{"compound": "tetragonal Cu2AlBSe4", "space_group": "I-4, #82", "system": "+3% axial strain in the [001] direction", "method": "DFT-HSE06", "calculated energy band gap [eV]": 2.59}
{"compound": "rhombohedral Hf3Al2B4", "space_group": "R32, #155", "method": "HISS", "calculated energy band gap [eV]": 0.00}
{"compound": "monoclinic CuAuS4Cl2", "space_group": "C2, #5", "method": "HSE06+D3", "calculated energy band gap [eV]": 1.50}
{"compound": "Al5C3N", "space_group": "P63mc", "method": "HSE12s", "calculated energy band gap [eV]": 1.61, "measured": "Al5C3N (alloy, P63/mmc): band gap = 2.2 eV"}
{"compound": "AuCd-type NbPt", "system": "uniaxially strained by +1.6% along [001], zero transverse strain", "method": "DFT-HSE06", "calculated energy band gap [eV]": 0.00, "measured": "unstrained NbPt (phase not stated): band gap = 0 eV (a metal, no gap)"}
{"compound": "cubic Na3LaO3", "space_group": "Pm-3m, #221", "method": "DFT (LDA)", "calculated energy band gap [eV]": 0.82}
{"compound": "Zr4CuGa", "space_group": "I422", "method": "DFT-HSE06", "calculated energy band gap [eV]": 0.00}
{"compound": "tetragonal ScAu3Al2", "space_group": "P4/mmm, #123", "method": "DFT-PBEsol", "calculated energy band gap [eV]": 0.00}
{"compound": "monoclinic PbBrI", "space_group": "P2_1/m, #11", "system": "+2% biaxial strain parallel to (100)", "method": "DFT-r2SCAN", "calculated energy band gap [eV]": 2.75}
{"compound": "SrMgAg5", "space_group": "I-4m2", "system": "+0.75% uniaxial strain along [001]", "method": "DFT-HSE06", "calculated energy band gap [eV]": 0.00}
{"compound": "ScIrGa2", "space_group": "Cmcm", "system": "at 6 GPa", "method": "DFT (LDA)", "calculated energy band gap [eV]": 0.00}
{"compound": "PbRuTeO6", "space_group": "P312", "method": "r²SCAN+SOC", "calculated energy band gap [eV]": 0.31}
{"compound": "cubic Li2AuI", "space_group": "Fm-3m, #225", "method": "DFT-HSE06", "calculated energy band gap [eV]": 0.31}
{"compound": "orthorhombic MgZn2Te3", "space_group": "C222_1, #20", "method": "DFT-HSE06", "calculated energy band gap [eV]": 2.47}
{"compound": "TaMo6", "space_group": "R-3m", "system": "+2% biaxial strain in the (0001) plane, other dimensions held", "method": "DFT-HSE06", "calculated energy band gap [eV]": 0.00}
{"compound": "Al5PAs4", "space_group": "Imm2", "method": "DFT-HSE06", "calculated energy band gap [eV]": 2.10}